Computed values

monoclinic Ti3PtGeSi3 (Pm) by PET-OMat-S (machine-learned potential) (remark: without LO-TO splitting) -> highest phonon wavenumber at q = 0 (without LO–TO splitting) 374 cm-1
Ca3Zn2O5 (R-3m) by rigid-ion Morse (force field) (remark: without LO-TO splitting) -> highest phonon wavenumber at q = 0 (without LO–TO splitting) 667 cm-1
cubic GaW3C (Pm-3m) by PBEsol (remark: without LO-TO splitting) -> highest phonon wavenumber at q = 0 (without LO–TO splitting) 763 cm-1
hexagonal potassium antimonide, pressure: 1.5 GPa by PET-OMAD-S (machine-learned potential) (remark: without LO-TO splitting) -> highest phonon wavenumber at q = 0 (without LO–TO splitting) 151 cm-1
cubic SnAg4Mg (F-43m) by SevenNet-0 (machine-learned potential) (remark: without LO-TO splitting) -> highest phonon wavenumber at q = 0 (without LO–TO splitting) 243 cm-1
PbSnPAs (R3m) by revPBE+D3(BJ) (remark: without LO-TO splitting) -> highest phonon wavenumber at q = 0 (without LO–TO splitting) 365 cm-1
trigonal InSc2Ga3N6 (P3m1) by PET-OMat-S+D3(BJ) (machine-learned potential) (remark: without LO-TO splitting) -> highest phonon wavenumber at q = 0 (without LO–TO splitting) 668 cm-1
rock salt calcium telluride, +2% strain along [001], no Poisson relaxation by r²SCAN (remark: without LO-TO splitting) -> highest phonon wavenumber at q = 0 (without LO–TO splitting) 160 cm-1
orthorhombic GaIn3PSb2As (Pmm2), -3% [001] uniaxial strain by PET-OMat-S (machine-learned potential) (remark: without LO-TO splitting) -> highest phonon wavenumber at q = 0 (without LO–TO splitting) 288 cm-1
cubic NbW (Pm-3m) by PET-MAD-S 1.6 (machine-learned potential) (remark: without LO-TO splitting) -> highest phonon wavenumber at q = 0 (without LO–TO splitting) 187 cm-1
cubic calcium titanium oxide by LDA (remark: without LO-TO splitting) -> highest phonon wavenumber at q = 0 (without LO–TO splitting) 624 cm-1
niobium diselenide (NbSe2), freestanding sheet, biaxial strain ε∥ = -1.2% by r²SCAN (remark: without LO-TO splitting) -> highest phonon wavenumber at q = 0 (without LO–TO splitting) 302 cm-1
Cs2RbTaSe8 (I-42m) by MACE-MPA-0 (machine-learned potential) (remark: doubtful: it relaxed to a cell whose proportions differ from the given one's by over 8%; without LO-TO splitting) -> highest phonon wavenumber at q = 0 (without LO–TO splitting) 276 cm-1
tetragonal AgLiClBr (P4/mmm), under biaxial strain of -2.4% in the (100) plane by PBE+D3 (remark: without LO-TO splitting) -> highest phonon wavenumber at q = 0 (without LO–TO splitting) 178 cm-1
trigonal titania (TiO2) (P3_221), ε_biax = +1.6% in the (0001) plane, all other strains zero by PBEsol (remark: without LO-TO splitting) -> highest phonon wavenumber at q = 0 (without LO–TO splitting) 945 cm-1 [measured: unstrained TiO2 (rutile, P42/mnm): highest zone-centre phonon 826 cm⁻¹ (single crystal, B2g mode)]
tetragonal Pb3C2Ge (I-4m2) by PET-MAD-S 1.6 (machine-learned potential) (remark: without LO-TO splitting) -> highest phonon wavenumber at q = 0 (without LO–TO splitting) 614 cm-1
HfTaNbVO8 (Cmm2) by PET-OMat-S (machine-learned potential) (remark: without LO-TO splitting) -> highest phonon wavenumber at q = 0 (without LO–TO splitting) 786 cm-1
beta-tin silicon by PET-MAD-S 1.6 (machine-learned potential) (remark: without LO-TO splitting) -> highest phonon wavenumber at q = 0 (without LO–TO splitting) 314 cm-1 [measured: Si (diamond, Fd-3m): highest zone-centre phonon 519.5 cm⁻¹ (Raman)]
orthorhombic SnIn3 (Cmmm) by PBE (remark: without LO-TO splitting) -> highest phonon wavenumber at q = 0 (without LO–TO splitting) 106 cm-1
tetragonal Al3P2As (I-4m2) by r²SCAN (remark: without LO-TO splitting) -> highest phonon wavenumber at q = 0 (without LO–TO splitting) 449 cm-1
cuprous bromide-V, pressure: 2 GPa by PBE (remark: without LO-TO splitting) -> highest phonon wavenumber at q = 0 (without LO–TO splitting) 194 cm-1 [measured: CuBr (F-43m) at ambient pressure: highest zone-centre phonon 138 cm⁻¹ (single crystal, 80 K, Raman)]
rhombohedral GaInNSb (R3m) by PET-OMat-S (machine-learned potential) (remark: without LO-TO splitting) -> highest phonon wavenumber at q = 0 (without LO–TO splitting) 505 cm-1
orthorhombic titanium monosilicide (TiSi) (Cmmm) by PBEsol (remark: without LO-TO splitting) -> highest phonon wavenumber at q = 0 (without LO–TO splitting) 365 cm-1
bismuth(III) telluride (Bi2Te3), freestanding sheet by MACE-MPA-0 (machine-learned potential) (remark: without LO-TO splitting) -> highest phonon wavenumber at q = 0 (without LO–TO splitting) 162 cm-1
trigonal ZnHgCdTe3 (P3m1), under biaxial strain of -3.6% in the (0001) plane by PBEsol (remark: without LO-TO splitting) -> highest phonon wavenumber at q = 0 (without LO–TO splitting) 185 cm-1
tetragonal CaSe2 (I4/mmm), +1% [001] uniaxial strain by PET-MAD-S 1.6+D3(BJ) (machine-learned potential) (remark: without LO-TO splitting) -> highest phonon wavenumber at q = 0 (without LO–TO splitting) 246 cm-1
tetragonal Al2AgCo (P4/mmm), under biaxial strain of -1% in the (001) plane by PBEsol (remark: without LO-TO splitting) -> highest phonon wavenumber at q = 0 (without LO–TO splitting) 348 cm-1
BiSbTe3, sheet, -1% biaxial strain in its plane by MACE-MPA-0+D3(BJ) (machine-learned potential) (remark: without LO-TO splitting) -> highest phonon wavenumber at q = 0 (without LO–TO splitting) 185 cm-1
Co2Pd2Si3Ge (Pm) by PET-OMat-S (machine-learned potential) (remark: without LO-TO splitting) -> highest phonon wavenumber at q = 0 (without LO–TO splitting) 428 cm-1
hexagonal ordered Ta0.5Nb0.5C (P-6m2), pressure: 20 GPa by PBE (remark: without LO-TO splitting) -> highest phonon wavenumber at q = 0 (without LO–TO splitting) 738 cm-1
CO2 (P6322) by PBE (remark: without LO-TO splitting) -> highest phonon wavenumber at q = 0 (without LO–TO splitting) 1307 cm-1 [measured: CO2 (alpha-CO2 (cubic), Pa-3): highest zone-centre phonon 2344 cm⁻¹ (film, 65 K, infrared transmission spectroscopy)]
monoclinic hafnium tetrachloride (HfCl4) (C2/c) by PBE+D3(BJ) (remark: without LO-TO splitting) -> highest phonon wavenumber at q = 0 (without LO–TO splitting) 376 cm-1